Simulation summary

With r2SCAN+D3(BJ), we obtain for MgGa2SiN4 (I-42m) (at 6 GPa) a theoretical bandgap of 3.64 eV. Calculations on RhAgCs2Cl6 (P-3m1, trigonal) (+2% biaxial strain in the (10-10) plane) with PET-OMAD-S (machine-learned potential) yield an E_strained − E_unstrained of 1.395 meV/atom and a ⟨σ∥⟩ (tension positive) of 0.373 GPa. Calculations on Tl2LaAcSe2S2 (P2/m, monoclinic) with HSE06 hybrid DFT yield an E_form of -1.64 eV per atom. With TM, we obtain for 2H-CuYO2 (+1% biaxial strain in the (0001) plane, other dimensions held) an E_strained − E_unstrained of 1.834 meV/atom and a ⟨σ∥⟩ (tension positive) of 2.468 GPa. With WC, we obtain for Ga4MgO7 (C2/c, monoclinic) an orientationally averaged effective hole mass (harmonic average) of 1.368 m_0. With DFT (PBEsol), we obtain for Rh2O3(II)-type In2O3 (-1.5% uniaxial strain along [010]) (remark: doubtful) an average ε∞ of 5.395 and a directionally averaged long-wavelength refractive index of 2.323. Experimentally, unstrained In2O3 (Ia-3) has an electronic permittivity of 3.95 and a refractive index of 2.043 (single crystal, at 800 nm). Calculations on CuNaSc2O4 (R-3m, rhombohedral) (1 + 1 superlattice) with SevenNet-l3i5 (machine-learned potential) yield an elastic modulus C11 of 182.3 GPa, an elastic modulus C12 of 60.22 GPa, an elastic modulus C13 of 50.94 GPa, an elastic modulus C33 of 269.4 GPa and an elastic modulus C44 of -159.6 GPa. With DFT (PBEsol), we obtain for Al3CuSc2 (Cm, monoclinic) an electronic density of states near the Fermi level (within about 0.2 eV) of 0.653 states/eV per atom, a Hill shear modulus of 62.80 GPa, an E_VRH of 153.0 GPa, an intraband plasma frequency ωp (isotropic average) of 3.895 eV, a ρ0λ averaged over transport directions of 13.39 10⁻¹⁶ Ω m² and a Poisson's ratio νH in the Hill approximation of 0.218. With r2SCAN+D3(BJ), we obtain for In2CuAgTe4 (I-42m, tetragonal) (-2% biaxial strain in the (001) plane) an atomic volume of 31.1 Å^3/atom. Calculations on Ge2STeSe2 (Cm, monoclinic) with rVV10 yield a softest optical mode frequency at q = 0 (negative if unstable) of 55.14 1/cm. Calculations on InAuZr (P63mc, hexagonal) with HSE06 hybrid DFT (remark: without LO-TO splitting) yield a highest-frequency Γ mode without LO–TO splitting of 186 1/cm. Calculations on SnCaTe2 (P4/mmm, tetragonal) with r2SCAN meta-GGA yield an atomic volume of 32.7 Å^3/atom. With HSE06 hybrid DFT, we obtain for Al5GaP5As (Cm, monoclinic) a theoretical minimum vertical band gap of 2.546 eV. With DFT (PBEsol), we obtain for Ti2N (P63/mmc) a D_calc of 4.978 g/cm^3, an average nearest-neighbor distance of 2.119 Å, an a-axis lattice constant of 2.888 Å, a c-axis lattice parameter of 10.14 Å and a mean distance between the titanium site and the 3 closest atoms of 2.119 Å. Measurements on Ti2N (P42/mnm) find a density of 4.91 g/cm³ (X-ray density). With DFT-LDA, we obtain for Pb2AlTaO6 (Fm-3m) an E_form of -2.54 eV per atom. Calculations on BiIn2Ni4Ti4Sb (I-4, tetragonal) (-0.5% biaxial strain in the (001) plane) with r2SCAN meta-GGA (remark: without LO-TO splitting) yield a highest-frequency Γ mode without LO–TO splitting of 266 1/cm. Calculations on RuCs2Cl6 (Fm-3m, cubic) with DFT (PBEsol) yield an E_form of -1.34 eV per atom. Calculations on AuAgNa2Se2 (P-6m2, hexagonal) with PET-OMat-S (machine-learned potential) yield an atomic volume of 23.7 Å^3/atom. Calculations on CdNaPO4 (I-4, tetragonal) (-1.5% biaxial strain in the (100) plane) with HLE16 yield an average ε∞ of 2.164 and a directionally averaged long-wavelength refractive index of 1.471. With DFT (PBEsol), we obtain for Cu2TiTe3 (Imm2) (remark: doubtful: the gap is so narrow that the bands may be crossed or inverted) a theoretical bandgap of 0.13 eV. With BEEF-vdW, we obtain for Pd2SrSb (R-3m, rhombohedral) an E_form of -0.74 eV per atom. Calculations on FrAu2CuSe2 (C2/m) (-1% uniaxial strain along [010]) with DSH yield a theoretical minimum vertical band gap of 3.368 eV. Calculations on Sn2Rh (I4/mcm, tetragonal) with HISS yield an atomic volume of 19.1 Å^3/atom. When it is measured, the volume is 19.37 Å³/atom (diffraction). Calculations on InNiRhSc (F-43m, cubic) with HSEsol yield an atomic volume of 15.4 Å^3/atom. Calculations on W (Im-3m) (+2.25% uniaxial strain along [110]) with MS2 yield an electronic density of states near the Fermi level (within about 0.2 eV) of 0.454 states/eV per atom, an average Fermi velocity of 8.105 10⁵ m/s, an intraband plasma frequency ωp (isotropic average) of 7.507 eV and a ρ0λ averaged over transport directions of 8.465 10⁻¹⁶ Ω m². Experiment gives W (Im-3m) a product of resistivity and mean free path of 10.1 10⁻¹⁶ Ω m² (film, by Fuchs' model, Fuchs-Sondheimer fit of resistivity against thickness). Experiment gives unstrained W (Im-3m) a plasma energy of 6.4 eV. Calculations on PdMoGe (P-62m, hexagonal) with HISS yield an electronic density of states near the Fermi level (within about 0.2 eV) of 0.378 states/eV per atom. Calculations on AgGaTe2 (I-42d) (+3% biaxial strain in the (110) plane) with DFT (PBEsol) yield a theoretical minimum vertical band gap of 0.161 eV. As measured, unstrained AgGaTe2 (chalcopyrite, I-42d) has a band gap of 1.35 eV. With r2SCAN-L, we obtain for Ruddlesden-Popper MnSr2O4 (+2.4% biaxial strain in the (100) plane) (remark: not the ground state) a net magnetization of 0.43 μB per atom. With DFT (PBEsol), we obtain for In4PAsSb2 (P3m1) an elastic modulus C44 of 18.74 GPa, a Poisson's ratio νH in the Hill approximation of 0.307, an empirically estimated Vickers hardness of 3.305 GPa, a longitudinal wave velocity of the polycrystalline aggregate of 3.786 km s⁻¹, a vt (polycrystal) of 1.997 km s⁻¹ and a θD^el of 212.6 K. Calculations on Rb2Li4PSb (Pmm2) with PBEsol+D4 yield a Hill shear modulus of 12.50 GPa, an E_VRH of 31.13 GPa, a Poisson's ratio νH in the Hill approximation of 0.245, a longitudinal wave velocity of the polycrystalline aggregate of 3.579 km s⁻¹ and a vt (polycrystal) of 2.080 km s⁻¹. Calculations on SnSi3 (Pmmn) with DFT (PBEsol) yield an atomic volume of 23.2 Å^3/atom. Calculations on Ga4LaSr (I-4m2, tetragonal) with PET-MAD-S 1.6 (machine-learned potential) yield a bulk modulus B of 53 GPa.